First-principles data

When fluoro-tremolite Mg5Ca2Si8O22F2 is calculated with r2SCAN shifted to the HSE06 gap, the refractive index at 589 nm (at 40° from c) is 1.59, the refractive index at 589 nm (along b) is 1.59 and the refractive index at 589 nm (at 26° from a) is 1.60. Measurements on it find a refractive index of 1.593 (fluor-tremolite, monoclinic, at 589 nm, middle principal value). We ran r2SCAN on In5Pd2Ti4 (#10) and found that its resistivity times mean free path along worst axis is 82.3 ×10⁻¹⁶ Ω m². We ran r2SCAN on Pm2LaRb3O6 (#12) and found that its volume is 18.9 Å³ per atom. When SbTeO3Cl (#62) is calculated with r2SCAN+rVV10, the mean Bader basin volume (Sb) is 20.6 Å³, the mean Bader basin volume (Te) is 17.5 Å³, the mean Bader basin volume (Cl) is 28.6 Å³ and the mean Bader basin volume (O) is 14.0 Å³. We ran r2SCAN on OsBiBaO6 (#149) and found that its volume is 16.8 Å³ per atom. When C9H10N2 (#4) is calculated with HSE06, the calculated least direct gap is 5.12 eV and the calculated band gap with spin-orbit coupling is 4.96 eV. We ran r2SCAN+rVV10 on Cd2Cs2Te2S (#12) and found that its field gradient Vzz (Cs) is 6.30 ×10²¹ V/m², its field gradient's asymmetry (Cs) is 0.27, its quadrupole coupling size (Cs) is 0.522 MHz, its highest NQR line (Cs) is 0.111 MHz, its field gradient Vzz (Cd) is -4.64 ×10²¹ V/m² and its field gradient's asymmetry (Cd) is 0.76. We ran r2SCAN on Rh6VTa (#123) and found that its bulk modulus is 283 GPa. We ran r2SCAN+rVV10 shifted to the HSE06 gap on Pt2KSe3 (#166) and found that its calculated onset above band gap is 0.05 eV, its onset of direct absorption at 10 per μm is 2.04 eV, its direct absorption at 589 nm is 13 per μm and its efficiency of an ideal solar cell 0.5 μm thick by direct absorption is 28.6 %. When MnVTe4 (P2/m) is calculated with r2SCAN+rVV10, the shear modulus is 17.0 GPa, the Young's modulus is 44.1 GPa, the Poisson ratio is 0.30, the density is 6.50 g/cm³, the hydrostatic bulk modulus is 34.0 GPa and the universal anisotropy index is 1.6. When VKAsI6 (#149) is calculated with r2SCAN+U+rVV10 shifted to the HSE06 gap, the calculated onset above band gap is 0.10 eV, the onset of direct absorption at 10 per μm is 2.80 eV, the direct absorption at 589 nm is 0.00 per μm and the efficiency of an ideal solar cell 0.5 μm thick by direct absorption is 9.7 %. We ran HSE06 on VB2F8 (#12) and found that its sizes of the largest moments within atomic spheres (V) is 2.31 μB. When Fe3Ba8N8 (#12) is calculated with r2SCAN, the mean Bader charge (Ba) is 1.32 e, the mean Bader charge (Fe) is 0.61 e and the mean Bader charge (N) is -1.55 e. When α-AgF2 (Pbca) is calculated with GW (G₀W₀@r2SCAN), the calculated band gap is 1.89 eV. In the lab, it shows a band gap of 2.2 eV (alpha-AgF2, ceramic, spectroscopic ellipsometry). We ran r2SCAN on Ni4PtCu15 (P4/mmm) and found that its plasma frequency is 5.54 eV, its rms Fermi velocity is 5.40 ×10⁵ m/s, its resistivity times mean free path is 9.39 ×10⁻¹⁶ Ω m², its lowest plasma frequency is 5.43 eV, its highest plasma frequency is 5.60 eV and its resistivity times mean free path along best axis is 9.21 ×10⁻¹⁶ Ω m². When Pd4WTi5 (#123) is calculated with r2SCAN, the net magnetic moment is 0.14 μB per atom. When Hf2Co3Ga (P63/mmc) is calculated with r2SCAN, the mean Bader charge (Hf) is 1.39 e, the mean Bader charge (Co) is -0.71 e and the mean Bader charge (Ga) is -0.66 e. When ZnAuPdNi (#216) is calculated with r2SCAN, the mean Bader basin volume (Ni) is 11.1 Å³, the mean Bader basin volume (Pd) is 15.9 Å³, the mean Bader basin volume (Au) is 18.3 Å³ and the mean Bader basin volume (Zn) is 10.6 Å³. When Rh2GeAs (P21/m) is calculated with r2SCAN, the colour CIELAB (L*) is 78, the colour CIELAB (a*) is -2, the colour CIELAB (b*) is 4 and the colour CIELAB (C*) is 5. When Sc5Sn2Sb2 (Cmce) is calculated with r2SCAN, the formation energy is -0.92 eV per atom. When Ga3MnSc3 (#12) is calculated with r2SCAN, the elastic constant (C11) is 150 GPa, the elastic constant (C12) is 52.5 GPa, the elastic constant (C13) is 46.4 GPa, the elastic constant (C22) is 136 GPa, the elastic constant (C23) is 62.7 GPa and the elastic constant (C33) is 141 GPa. We ran r2SCAN on Ba5Cu2In (I4/mcm) and found that its resistivity times mean free path along worst axis is 51.2 ×10⁻¹⁶ Ω m². When HgSr2P2 (#36) is calculated with r2SCAN+rVV10, the mean electron effective mass is 0.19 electron masses. We ran r2SCAN on 193Ir Mössbauer spectroscopy of Ir2LaP (#63) and found that its mean isomer shift against Ir metal is 0.47 mm/s. We ran r2SCAN+rVV10 on InSr2TeS5 (#36) and found that its field gradient Vzz (In) is -2.68 ×10²¹ V/m², its field gradient's asymmetry (In) is 0.15, its quadrupole coupling size (In) is 50.1 MHz, its highest NQR line (In) is 8.33 MHz, its field gradient Vzz (Te) is -61.9 ×10²¹ V/m² and its field gradient's asymmetry (Te) is 0.15. When HgRuTh (#63) is calculated with r2SCAN, the electrons per atom (filled shells, Th 6d) is 2.8, the band centre from the Fermi level (filled shells, Th 6d) is -2.51 eV, the electrons per atom (filled shells, Th 5f) is 0.7, the band centre from the Fermi level (filled shells, Th 5f) is -1.68 eV, the electrons per atom (filled shells, Ru 4d) is 7.4 and the band centre from the Fermi level (filled shells, Ru 4d) is -2.17 eV. We ran r2SCAN on Cr5NiRh6 (Immm) and found that its volume is 13.3 Å³ per atom. When BeZr2P (#11) is calculated with r2SCAN, the interband ε2 (0.5 eV) is 31, the interband ε2 (0.75 eV) is 20, the interband ε2 (1 eV) is 20, the interband ε2 (1.25 eV) is 19, the interband ε2 (1.5 eV) is 22 and the interband ε2 (2 eV) is 17. When ScS (#194) is calculated with r2SCAN, the daylight through a 10 nm film is 54 %, the width of hyperbolic range is 0.00 eV and the mean interband ε2 from 800 to 2500 nm is 38. We ran r2SCAN on W2ScCuO8 (#2) and found that its elastic constant (C45) is -5.2 GPa, its elastic constant (C46) is -14.8 GPa and its elastic constant (C56) is -0.7 GPa. When Na3NpO4(OH)2·6H2O (C2/c) is calculated with r2SCAN+rVV10, the electrons per atom (filled shells, H 1s) is 0.3 and the band centre from the valence band top (filled shells, H 1s) is -6.42 eV. We ran r2SCAN on Ti5HfN4 (#12) (remark: metallic, and in good metals electrons carry most of the heat) and found that its bulk over shear modulus is 1.72, its longitudinal sound speed is 7.58 km/s, its transverse sound speed is 4.34 km/s, its mean sound speed is 4.82 km/s, its Debye temperature is 630 K and its minimum lattice thermal conductivity is 1.7 W/(m K).